Calculated properties

Compound, Space group, lab value, Method, Volume [Å3/atom]
bcc In, -, In (I4/mmm): volume 26.14 Å³/atom (diffraction), r²SCAN+rVV10, 26.1
Cu₂O₆WZr, R3̄, -, PET-OMAD-S (machine-learned potential), 11.1
Au, Fm3̄m, volume 16.96 Å³/atom (diffraction), PBEsol, 17.0
AlGa₂InP₄, I4̄2m, -, PBEsol, 21.4
L10 CuPd, -, CuPd (Pm-3m): volume 13.34 Å³/atom (diffraction), PBEsol, 13.0
Al₃Rh, P4/mmm, -, WC, 15.1
BrClH₄Li₂O₂, P2₁/m, -, PBE+D3, 11.7
Hf₂Nb₂S₁₀Zr, Cm, -, PBE+D3(BJ), 20.2
chalcopyrite MgSiAs2, I-42d, -, PET-MAD-S 1.6 (machine-learned potential), 23.5
MnP-type GeNi, -, volume 13.40 Å³/atom (diffraction), PET-OMat-S (machine-learned potential), 13.6
ordered Cd₀.₇₅Hg₀.₂₅S, Cm, -, SevenNet-l3i5 (machine-learned potential), 26.5
NiTiCl6, R3, -, MACE-MPA-0+D3(BJ) (machine-learned potential), 22.9